CsScCl3 [P63/mmc] was studied in LDA, where its DOS within ~0.2 eV of E_F equals 0.477 states/eV per atom.
Within GFN1-xTB (tight binding), ordered W0.5Mo0.5Se2 [Pmma] (biaxial ε_∥ = +3%, (100) plane) is found to have a V/N of 20.4 A^3/atom.
CrMnB8 [C2/m] was studied in MACE-MPA-0 (machine-learned potential), where its ΔE_f equals -0.29 eV per atom.
B3 aluminum phosphide (biaxial ε_∥ = -1%, (110) plane) was studied in PET-OMat-S (machine-learned potential) (remark: without LO-TO splitting), where its highest Γ-point phonon frequency equals 437 cm-1. Measurements on unstrained AlP (sphalerite, F-43m) find a zone-centre TO phonon of 439 cm⁻¹ (298 K).
BaSb2 [P21/m] (+3% strain along [010], no Poisson relaxation) was studied in PBE, where its calculated band-gap energy equals 0.00 eV.
TiNb3Co4 [P4/mmm] (+2% biaxial strain in the (001) plane, other dimensions held) was studied in PBE, where its magnetic moment per atom equals 0.79 Bohr magnetons per atom.
Within r²SCAN, PdAl [Pm-3m] (on the lattice of PdCu) is found to have an elastic stiffness coefficient c44 of 119.2 GPa, a Poisson's ratio (Hill) of 0.355, a polycrystalline longitudinal sound velocity of 6.327 km s⁻¹, a polycrystalline transverse sound velocity of 3.000 km s⁻¹ and an elastic-constant Debye temperature T_D of 424.3 K.
Li2OsFeN6 [R-3] was studied in MACE-MPA-0 (machine-learned potential), where its V/N equals 9.8 A^3/atom.
Within PBEsol, ordered W0.5Mo0.5O3 [Cmm2] (remark: doubtful) is found to have a hole effective mass (harmonic mean over directions) of 1.789 m_e.
Within GW (G₀W₀@LDA), Rb2Te (rubidium telluride) [P63/mmc] is found to have a calculated minimum direct band gap of 2.753 eV.
Within LDA, rock-salt HfN [Fm-3m] (remark: doubtful: the pseudopotential, basis or grid may have caused an error) is found to have a ΔE_f of -2.21 eV per atom. In experiments on it, the formation enthalpy is -369.3 kJ/mol (298 K).
Within LDA (VWN), NbP (niobium phosphide) [I41md] (biaxial ε_∥ = +1.6%, (001) plane) is found to have a calculated band-gap energy of 0.00 eV. Experiment gives unstrained NbP (non-centrosymmetric tetragonal, I41md) a band gap of 0 eV (metallic, no gap).
Within r²SCAN+rVV10, WS2 (tungsten disulfide) [P63/mmc] (remark: without LO-TO splitting) is found to have a highest Γ-point phonon frequency of 442 cm-1. Experimentally, it has a highest zone-centre phonon of 438 cm⁻¹ (at 300 K, by infrared reflectance, on a pressed pellet).
HfMoO4 [P21/c] was studied in SevenNet-0 (machine-learned potential), where its V/N equals 12.5 A^3/atom.
A 2D form of TiOCl (titanium(III) oxychloride) was studied in r²SCAN, where its DOS within ~0.2 eV of E_F equals 0.534 states/eV per atom.
Within MACE-MPA-0 (machine-learned potential), ordered Cu3Sn0.5Si0.25Ge0.25 [Fmm2] (biaxial ε_∥ = -1%, (010) plane) is found to have an E_strained − E_unstrained of 1.037 meV atom⁻¹ and an average in-plane stress (tensile positive) of -1.202 GPa.
Within TPSS, cubic barium chloride [Fm-3m] is found to have a VRH shear modulus G of 12.43 GPa, a Young's modulus E in the Hill approximation of 32.69 GPa, an elastic stiffness coefficient c11 of 51.64 GPa, an elastic stiffness coefficient c12 of 18.42 GPa and an elastic stiffness coefficient c44 of 10.22 GPa.
zinc-blende gallium nitride [F-43m] was studied in GW (G₀W₀@PBE), where its calculated band-gap energy equals 2.77 eV. In experiments on GaN (F-43m), the band gap is 3.3 eV (cubic).
Within PBE+D3(BJ), Sb2Se3 (antimony selenide) [Pnma] is found to have a D_calc of 6.057 g/cc, a nearest-neighbor distance averaged over all atoms of 2.692 Å, a cell length a of 11.68 Å, a b-axis lattice constant of 3.989 Å, a c-axis length of 11.31 Å and an avg. 1NN shell distance (Se site) of 2.882 Å. In experiments on it, the density is 5.84 g/cm³ (orthorhombic) and a = 11.781, b = 3.977, c = 11.631 Å (powder X-ray diffraction, on the paper's own axes).
Within PBEsol, PtNiGeSi [Pmn21] (biaxial ε_∥ = +2.4%, (001) plane) is found to have a maximum distance from Ni to its first-shell neighbors of 3.105 Å and a lattice strain perpendicular to the (001) planes of -2.526 %.
HfSiO4 (hafnium silicate) [C2] was studied in r²SCAN (remark: doubtful: it includes the strain energy of another functional's geometry), where its ΔE_f equals -3.24 eV per atom. Experiment gives HfSiO4 (I41/amd) a formation enthalpy of -2050 kJ/mol (powder, 298 K, drop solution calorimetry).
KSrTiBiO6 [F-43m] was studied in PBEsol (remark: doubtful: it includes the strain energy of another functional's geometry), where its ΔE_f equals -2.17 eV per atom.
W2SeO9 [P4/mmm] was studied in TPSS (remark: doubtful: the average over energy may be far from the value at the Fermi level itself, and can even change the other way), where its DOS within ~0.4 eV of E_F equals 0.309 states/eV per atom.
Ag3Cu2In [P-6m2] was studied in PBE, where its ΔE_f equals 0.12 eV per atom.